Calculated properties

According to DFT-PBEsol, ordered Cd0.5Zn0.5S0.75Te0.25 (space group P3m1, trigonal) (remark: doubtful) has a C44 of 16.49 GPa, an isotropic Poisson ratio (VRH) of 0.364, an isotropic aggregate V_P of 4.022 km/s, a polycrystalline transverse sound velocity of 1.858 km/s and a Debye temperature from elastic wave velocities of 216.3 K.
At the PET-OMat-S (machine-learned potential) level, the palladium nickel germanide PdNiGe2 (space group Pmc2_1, orthorhombic) shows a cell volume per atom of 15.1 Å^3/atom.
According to DFT (r2SCAN), a free-standing 2D crystal of 1T-TaS2 (1L) has a work function φ of 5.11 eV. Measurements on TaS2 (P-3m1) find a work function of 5.2 eV.
At the DFT (LDA) level, an arsenic atom occupying a silicon lattice site (site 8 of 10) in ordered Sn0.25Ge0.125Si0.625 (space group Cm, monoclinic) (1/30 substitution) (remark: doubtful: it includes the strain energy of another functional's geometry) shows a substitutional energy of 0.21 eV.
According to PBE+D3, a (10-10) slab of wurtzite AlN (13.5-Å-thick slab) has an ionization potential (IP) of 5.61 eV. In experiments on AlN (P63mc), the ionisation energy is 9.5 eV (air-exposed epitaxial film, unchanged after sputter and anneal, synchrotron ARUPS).
According to DFT-PBEsol, an oxygen atom occupying a nitrogen lattice site (site 6 of 8) in ordered Sn0.5Si2.5N4 (space group Pm, monoclinic) (1/16 substitution) (remark: doubtful: the moment doesn't fit the electron count, so bands are partly filled on this k-mesh) has a calculated largest eigenvalue gap in the neighborhood of the Fermi level of 1.535 eV and a calculated gap between the highest occupied and lowest unoccupied levels of 0.000 eV.
At the DFT-PBEsol level, a (11-20) slab of gallium aluminum oxide GaAlO3 (space group R-3, rhombohedral) (9.8-Å-thick slab) shows an ionization potential (IP) of 7.09 eV.
According to DFT-PBEsol, YAlScGaN4 (space group Cm, monoclinic) has a G_VRH of 75.87 GPa, an E_Hill of 178.2 GPa, a highest Gamma-point phonon wavenumber of the calculated cell of 706.8 1/cm, a mixing energy relative to Y2ScGaN4 and Al2ScGaN4 in the Cm structure of 74.09 meV/atom, an isotropic Poisson ratio (VRH) of 0.175 and an isotropic aggregate V_P of 6.067 km/s.
At the DFT (r2SCAN) level, a neutral Ir vacancy in Nb3Ir (space group Pm-3n) (32-atom cell) shows an average outward displacement of the defect's nearest neighbors of 0.014 angstrom and a displacement d_max of the most displaced host atom of 0.015 angstrom.
At the DFT (r2SCAN) level, an antimony atom occupying a sulfur lattice site (3-fold site) in molybdenum aluminum sulfide Mo4AlS8 (space group I-4m2, tetragonal) (1/16 substitution) shows a length of lattice vector a of 6.945 angstrom, a c-axis lattice parameter of 9.807 angstrom, an average distance from the dopant site to its 3 nearest neighbors of 2.645 angstrom and a relative variation of the volume per atom of 1.169 %.
According to rev-vdW-DF2, ordered Mg0.5Cd0.5HfRe2Fe2 (space group P1, triclinic) has a near-Fermi-level density of states (DOS, window half-width ≈ 0.4 eV) of 0.940 states/eV per atom, a spin polarisation in the vicinity of the Fermi level of -5.02 % and a maximum site-projected spin moment of 1.329 Bohr magnetons.
At the DFT-PBEsol level, SrPbHfTiO6 (space group I-4, tetragonal) shows a formation energy from the elements of -2.96 eV/atom.
At the DFT-PBE level, a neutral H interstitial in MoCrB8 (space group C2/m) (30-atom cell) shows a displacement d_max of the most displaced host atom of 0.436 angstrom.
According to DFT-PBE, a (10-10) slab of titanium iron sulfide TiFeS2 (space group P-3m1, trigonal) (11.6-Å-thick slab) has a near-Fermi-level density of states (DOS, window half-width ≈ 0.2 eV) of 0.734 states/eV per atom, a spin polarisation in the vicinity of the Fermi level of -57.92 % and a maximum site-projected spin moment of 2.514 Bohr magnetons.
At the DFT (LDA) level, a (100) slab of rubidium gallium fluoride RbGaF4 (space group I-4m2, tetragonal) (11.1-Å-thick slab) shows a calculated E_g of 4.87 eV.
According to PET-OMat-S (machine-learned potential), a (11-20) slab of Au-Cu-Sn compound AuCuSn2 (space group P-3m1, trigonal) (8.6-Å-thick slab) has a surface energy σ of 0.69 J/m^2.
According to DFT-PBE, a (0001) slab of hexagonal NbSi2 (4.4-Å-thick slab) (remark: doubtful: it includes the strain energy of another functional's geometry) has a surface energy σ of 2.11 J/m^2.
According to DFT-PBE, monoclinic HfO2 (space group P21/c) has a calculated E_g of 4.09 eV. In experiments on HfO2 (P21/c), the band gap is 5.9 eV.
According to MACE-MPA-0 (machine-learned potential), a neutral germanium-site vacancy (site 2 of 2) in Ge2InSbTe5 (space group P3m1, trigonal) (pure-element reservoirs, 36-atom supercell) (remark: doubtful: it includes the strain energy of another functional's geometry) has a defect formation enthalpy ΔH_f of 0.78 eV.
According to DFT (r2SCAN), the tungsten molybdenum boride WMoB (space group P3m1, trigonal) has a near-Fermi-level density of states (DOS, window half-width ≈ 0.4 eV) of 0.376 states/eV per atom.
At the DFT-PBEsol level, a (010) slab of V-Sn compound VSn2 (space group Fddd, orthorhombic) (7.1-Å-thick slab) shows a surface energy σ of 1.16 J/m^2.
According to DFT (LDA), a (110) slab of Fe-Co-Ni compound Fe2CoNi (space group P4/mmm, tetragonal) (4.1-Å-thick slab) has a near-Fermi-level density of states (DOS, window half-width ≈ 0.2 eV) of 0.939 states/eV per atom, a spin polarisation in the vicinity of the Fermi level of -62.41 % and a maximum site-projected spin moment of 2.811 Bohr magnetons.
At the PET-OMAD-S (machine-learned potential) level, a (11-20) slab of ordered Hg0.5Zn0.5Se0.5Te0.5 (space group P3m1, trigonal) (6.5-Å-thick slab) shows a surface energy σ of 0.23 J/m^2.
At the DFT (r2SCAN) level, a neutral Hg vacancy in MgHg2N2 (space group P-3m1) (35-atom cell, from the pure elements) shows a defect formation enthalpy ΔH_f of 0.91 eV.
At the PET-OMAD-S (machine-learned potential) level, the (110) surface of zinc-blende SiGe (space group F-43m) (15.9 Å film, hydrogen-capped) shows a surface formation energy with respect to the bulk and H2 molecules of 0.231 J/m^2.
According to DFT-PBE, the Li-Zn compound Li5Zn (space group P-62m, hexagonal) (remark: doubtful: the cell and its end members may not have kept one structure) has an alloy formation energy referenced to the P63/mmc phases of lithium and zinc of -69.80 meV/atom.
At the DFT-PBE level, ordered Hf0.5Zr0.5CuSi2 (space group P4mm, tetragonal) shows a length of lattice vector a of 3.696 angstrom, a c-axis lattice parameter of 9.025 angstrom, a crystal density of 6.857 g/cm3, an average nearest-neighbour interatomic distance of 2.550 angstrom and an average nearest-neighbor distance around Zr (CN = 12) of 2.869 angstrom.
At the DFT-PBE level, the indium aluminum zinc oxide InAlZnO4 (space group Cm, monoclinic) shows a cell volume per atom of 11.6 Å^3/atom.
At the DFT (r2SCAN) level, O substituting for B in AlB2-type ZrB2 (space group P6/mmm) (1 in 16) shows a substitutional energy of 1.44 eV.
At the PW91 level, ordered K0.5Na0.5I (space group R-3m, rhombohedral) shows a hole effective mass (harmonic mean over directions) of 0.921 m_0.
According to r2SCAN+D3(BJ), the (11-20) surface of ScCu2GaO4 (space group P-3m1) (4.6 Å film) has a calculated E_g of 1.07 eV.
At the DFT-PBE level, the (11-20) surface of Ga5As4Sb (space group R3m) (4.1 Å film) shows an electron affinity of 3.79 eV.